- In2Te5 [I4/m]: DFT (PBE) elastic stiffness c13 5.66 GPa, elastic stiffness c33 43.41 GPa, elastic stiffness c44 8.03 GPa, VRH Poisson's ratio 0.151, polycrystalline longitudinal sound velocity 2.155 km s⁻¹, isotropic aggregate V_S 1.382 km s⁻¹
- ordered Sc₀.₇₅In₀.₂₅N [R3̄m]: DFT (PBE) elastic stiffness c13 88.68 GPa, elastic stiffness c33 378.8 GPa, elastic stiffness c44 101.9 GPa, VRH Poisson's ratio 0.233, polycrystalline longitudinal sound velocity 8.132 km s⁻¹, isotropic aggregate V_S 4.798 km s⁻¹
- Al2TeSe [R3m]: vdW-DF-C09 elastic stiffness c13 10.75 GPa, elastic stiffness c33 33.33 GPa, elastic stiffness c44 6.33 GPa
- BaLaAlO₄ [I4mm]: DFT (PBEsol) elastic stiffness c13 104.2 GPa, elastic stiffness c33 233.9 GPa, elastic stiffness c44 63.33 GPa, VRH Poisson's ratio 0.291, polycrystalline longitudinal sound velocity 6.094 km s⁻¹, isotropic aggregate V_S 3.310 km s⁻¹
- TiNbSi₂ [P4/mmm]: DFT (PBE) elastic stiffness c13 44.62 GPa, elastic stiffness c33 311.3 GPa, elastic stiffness c44 15.50 GPa, free-carrier plasma energy averaged over all directions 3.922 eV, in-plane Drude plasma frequency 3.887 eV, Drude plasma energy ħω_p along the c axis 3.991 eV
- Al₃P₂As [P3m1]: DFT (PBE) elastic stiffness c13 39.12 GPa, elastic stiffness c33 153.6 GPa, elastic stiffness c44 39.11 GPa, VRH Poisson's ratio 0.259, estimated Vickers hardness (empirical correlation) 6.695 GPa, polycrystalline longitudinal sound velocity 7.020 km s⁻¹
- cadmium zirconate [R3c]: DFT (PBEsol) elastic stiffness c13 125.1 GPa, elastic stiffness c33 207.8 GPa, elastic stiffness c44 69.47 GPa, VRH Poisson's ratio 0.330, polycrystalline longitudinal sound velocity 6.367 km s⁻¹, isotropic aggregate V_S 3.204 km s⁻¹
- zinc silicon nitride [R3̄m]: optB88-vdW elastic stiffness c13 70.26 GPa, elastic stiffness c33 447.4 GPa, elastic stiffness c44 57.15 GPa, VRH Poisson's ratio 0.270, polycrystalline longitudinal sound velocity 8.108 km s⁻¹, isotropic aggregate V_S 4.550 km s⁻¹
- brucite (MgH₂O₂): r2SCAN+rVV10 elastic stiffness c13 17.99 GPa, elastic stiffness c33 86.46 GPa, elastic stiffness c44 34.12 GPa, VRH Poisson's ratio 0.200; vs experiment: C13 = 12 GPa (brucite, trigonal, single crystal, 300 K, Brillouin scattering), C33 = 46.3 GPa (brucite, trigonal, single crystal, 300 K, Brillouin scattering), C44 = 21.7 GPa (brucite, trigonal, single crystal, 300 K, Brillouin scattering)
- ordered In₀.₅Ga₀.₅S [R3m]: PBE+D3 elastic stiffness c13 13.08 GPa, elastic stiffness c33 36.75 GPa, elastic stiffness c44 11.31 GPa
- WMoS₂Se₂ [P6̄m2]: GFN1-xTB (tight binding) (remark: doubtful: it relaxed to a cell whose proportions differ from the given one's by over 8%) elastic stiffness c13 10.70 GPa, elastic stiffness c33 90.35 GPa, elastic stiffness c44 11.98 GPa
- Cd₄Zn₂S₅Te [P3m1]: r2SCAN+D3(BJ) elastic stiffness c13 43.43 GPa, elastic stiffness c33 105.8 GPa, elastic stiffness c44 16.11 GPa
- Al₇P₆As [R3m]: DFT-LDA elastic stiffness c13 44.60 GPa, elastic stiffness c33 170.3 GPa, elastic stiffness c44 42.63 GPa, VRH Poisson's ratio 0.264, estimated Vickers hardness (empirical correlation) 7.306 GPa, polycrystalline longitudinal sound velocity 7.587 km s⁻¹
- Bi2ScAlO6 [P-6m2]: DFT (PBEsol) elastic stiffness c13 129.6 GPa, elastic stiffness c33 226.3 GPa, elastic stiffness c44 82.07 GPa, VRH Poisson's ratio 0.358, polycrystalline longitudinal sound velocity 5.566 km s⁻¹, isotropic aggregate V_S 2.616 km s⁻¹
- AgCu₃O₂ [R3̄m]: r2SCAN+rVV10 elastic stiffness c13 86.79 GPa, elastic stiffness c33 113.2 GPa, elastic stiffness c44 4.46 GPa, VRH Poisson's ratio 0.452, polycrystalline longitudinal sound velocity 3.950 km s⁻¹, isotropic aggregate V_S 1.169 km s⁻¹
- PdRu [P4/mmm]: DFT (PBEsol) elastic stiffness c13 211.7 GPa, elastic stiffness c33 373.5 GPa, elastic stiffness c44 169.2 GPa, VRH Poisson's ratio 0.297, polycrystalline longitudinal sound velocity 5.974 km s⁻¹, isotropic aggregate V_S 3.209 km s⁻¹
- ScBi₂GaO₆ [R3̄]: DFT (PBEsol) elastic stiffness c13 48.37 GPa, elastic stiffness c33 180.4 GPa, elastic stiffness c44 52.52 GPa, VRH Poisson's ratio 0.259, polycrystalline longitudinal sound velocity 4.964 km s⁻¹, isotropic aggregate V_S 2.833 km s⁻¹
- HfTaC₂ [P4/mmm], on the lattice of TiTaC2: DFT (PBE) elastic stiffness c13 159.0 GPa, elastic stiffness c33 930.7 GPa, elastic stiffness c44 209.2 GPa, VRH Poisson's ratio 0.234, polycrystalline longitudinal sound velocity 7.175 km s⁻¹, isotropic aggregate V_S 4.225 km s⁻¹
- BaAlGa [P-6m2]: DFT (PBEsol) elastic stiffness c13 17.11 GPa, elastic stiffness c33 64.48 GPa, elastic stiffness c44 24.81 GPa, VRH Poisson's ratio 0.235, polycrystalline longitudinal sound velocity 4.058 km s⁻¹, isotropic aggregate V_S 2.388 km s⁻¹
- hafnium ditelluride [P3̄m1]: vdW-DF-cx elastic stiffness c13 18.09 GPa, elastic stiffness c33 48.72 GPa, elastic stiffness c44 21.46 GPa, VRH Poisson's ratio 0.220
- TaNbCN [P4/mmm]: DFT (PBE) elastic stiffness c13 137.3 GPa, elastic stiffness c33 681.8 GPa, elastic stiffness c44 139.3 GPa, VRH Poisson's ratio 0.259, polycrystalline longitudinal sound velocity 7.032 km s⁻¹, isotropic aggregate V_S 4.011 km s⁻¹
- SnSi₅C₆ [P3m1]: DFT (PBEsol) elastic stiffness c13 62.43 GPa, elastic stiffness c33 498.7 GPa, elastic stiffness c44 130.8 GPa
- wurtzite cadmium telluride: DFT-LDA elastic stiffness c13 31.47 GPa, elastic stiffness c33 80.12 GPa, elastic stiffness c44 12.82 GPa, VRH Poisson's ratio 0.351, polycrystalline longitudinal sound velocity 3.314 km s⁻¹, isotropic aggregate V_S 1.586 km s⁻¹; vs experiment: CdTe (F-43m): Poisson's ratio = 0.4; CdTe (zincblende, F-43m): longitudinal speed of sound = 3.4 km/s (300 K), transverse speed of sound = 1.7 km/s (300 K)
- ruthenium: r2SCAN meta-GGA elastic stiffness c13 188.3 GPa, elastic stiffness c33 700.1 GPa, elastic stiffness c44 201.0 GPa, VRH Poisson's ratio 0.242, polycrystalline longitudinal sound velocity 7.095 km s⁻¹, isotropic aggregate V_S 4.140 km s⁻¹; vs experiment: C13 = 168 GPa (hcp, 300 K), C33 = 624 GPa, C44 = 180.6 GPa (hexagonal, single crystal, 298 K), Poisson's ratio = 0.25 (hcp), longitudinal speed of sound = 6530 m/s (hcp, 293 K), transverse speed of sound = 3740 m/s (hcp)
- infinite-layer CaCuO₂: r2SCAN meta-GGA elastic stiffness c13 34.22 GPa, elastic stiffness c33 199.3 GPa, elastic stiffness c44 40.48 GPa, VRH Poisson's ratio 0.271, polycrystalline longitudinal sound velocity 6.978 km s⁻¹, isotropic aggregate V_S 3.913 km s⁻¹
- In5AlP6 [P3m1]: DFT (PBE) elastic stiffness c13 33.44 GPa, elastic stiffness c33 123.3 GPa, elastic stiffness c44 29.25 GPa
- ordered W₀.₂₅Mo₀.₇₅S₂ [P6̄m2]: PBE+D3(BJ) elastic stiffness c13 10.85 GPa, elastic stiffness c33 65.60 GPa, elastic stiffness c44 21.24 GPa, VRH Poisson's ratio 0.205
- ordered ZnS₀.₇₅Te₀.₂₅ [P3m1]: PBEsol+D3 elastic stiffness c13 52.31 GPa, elastic stiffness c33 143.7 GPa, elastic stiffness c44 19.76 GPa, VRH Poisson's ratio 0.349, polycrystalline longitudinal sound velocity 4.794 km s⁻¹, isotropic aggregate V_S 2.309 km s⁻¹
- ordered Ge₁.₅Si₁.₅N₄ [R3̄m]: DFT (PBEsol) elastic stiffness c13 85.33 GPa, elastic stiffness c33 638.6 GPa, elastic stiffness c44 180.6 GPa, VRH Poisson's ratio 0.194, estimated Vickers hardness (empirical correlation) 31.01 GPa, polycrystalline longitudinal sound velocity 10.00 km s⁻¹
- BeZnTe₂ [P3m1]: DFT (PBEsol) elastic stiffness c13 26.95 GPa, elastic stiffness c33 120.4 GPa, elastic stiffness c44 24.53 GPa, VRH Poisson's ratio 0.269, polycrystalline longitudinal sound velocity 4.139 km s⁻¹, isotropic aggregate V_S 2.329 km s⁻¹
- YSc₂GaN₄ [I4/mmm]: r2SCAN+D3(BJ) elastic stiffness c13 138.9 GPa, elastic stiffness c33 406.0 GPa, elastic stiffness c44 139.1 GPa, VRH Poisson's ratio 0.234, polycrystalline longitudinal sound velocity 8.341 km s⁻¹, isotropic aggregate V_S 4.918 km s⁻¹
- NaGe₂ [P3̄m1]: WC elastic stiffness c13 15.42 GPa, elastic stiffness c33 34.43 GPa, elastic stiffness c44 9.24 GPa, VRH Poisson's ratio 0.285, polycrystalline longitudinal sound velocity 3.699 km s⁻¹, isotropic aggregate V_S 2.027 km s⁻¹